Computed values

SevenNet-0 (machine-learned potential) run on trigonal ordered Ta₀.₅Nb₁.₅Mo(112̄0) (space group P3̄m1, no. 164), 6.8 Å thick film finished: surface energy = 2.60 J/m²
PBE run on K2Te (space group Fm-3m) finished: cell volume per atom = 46.0 Å³ per atom; vs experiment: volume 45.15 Å³/atom (diffraction)
AM05 run on GaTe, Sb_Te center in a sheet, sublattice concentration 1/18 (remark: doubtful) finished: electron work function = 4.85 eV
mBJ run on triclinic In₂Al₄NP₅ (space group P1, no. 1), P_Al⁰ center (site 3 of 4), 24-atom simulation cell finished: net spin magnetisation per cell = 0.000 μ_B, highest spin moment of any atom = 0.000 μ_B
PBEsol run on Si3C2Ge (space group P21), P substituting for C (site 1 of 2), 1 in 8 finished: energy of substitution = 0.26 eV
PET-OMat-S (machine-learned potential) run on monoclinic In₃AsSb₂ (space group Cm, no. 8), Te_As center, sublattice concentration 1/5 finished: energy of substitution = -0.23 eV
PBE run on rhombohedral ZrTaC₂ (space group R3̄m, no. 166) finished: a = 3.236 angstrom, length of lattice vector c = 15.94 angstrom
PBE run on InAs(110), 8.8 Å thick film finished: IP = 4.91 eV; vs experiment: ionisation energy 5.31 eV (single crystal, (110) face, 2.5e+15 carriers per cm³, 300 K, photoelectric emission)